Calculated properties

BiSbSeTe$_2$ (space group P2/m), nanosheet, 1-layer-thick film by r2SCAN+D3(BJ) => mean nearest-neighbor separation 2.995 Å, z$_{max}$ − z$_{min}$ of the atomic positions 7.188 Å, cell length a 4.234 Å, b-axis lattice constant 7.349 Å
Pt2GeSi, (100) film, about 7 Å thick (on the ordered crystal's own axes), with Sn for the outermost Ge by r2SCAN+SOC => density of states N(E) averaged over approximately E$_F$ ± 0.2 eV 0.359 states/eV per atom
Hf$_3$ZrS$_5$Se$_3$ (space group Pm) by LDA (remark: doubtful: it includes the strain energy of another functional's geometry) => ΔE$_f$ -1.5 eV atom⁻¹
Cu$_2$InAl$_3$ (110) (space group Fmm2), 6.5 Å thin film by PBE => mean nearest-neighbor separation 2.574 Å, distance between the top and bottom atomic planes of the slab 5.251 Å, shortest interatomic distance 2.486 Å
Si2CGe (space group P3m1), (11-20) surface, 3.5 Å film by optB88-vdW (remark: doubtful: it includes the strain energy of another functional's geometry) => surface formation energy 0.9 J/m²
Ti2SiGe (space group P2/m), neutral Si vacancy, under +1.5% of biaxial strain in the (001) plane (on the ordered crystal's own axes), 24-atom cell by LDA => density of states N(E) averaged over approximately E$_F$ ± 0.4 eV 0.727 states/eV per atom
CuCrBr$_4$ (space group P2/m), Te incorporated on the Br sublattice (next to 1 Cr and 2 Cu), 1 in every 16 substituted by rVV10 => density of states N(E) averaged over approximately E$_F$ ± 0.4 eV 0.491 states/eV per atom, spin polarisation in the vicinity of the Fermi level 59.46 %, total magnetic moment per cell 11 Bohr magnetons, highest spin magnetic moment among all atomic sites 2.905 Bohr magnetons
3R-MoSSe (space group R3m), sheet, 1 layer by HSE06@PBE => calculated bandgap 2.3 eV [experimental value: MoSSe (Janus 1H monolayer, P3m1): optical gap 1.75 eV (monolayer, 77 K, photoluminescence)]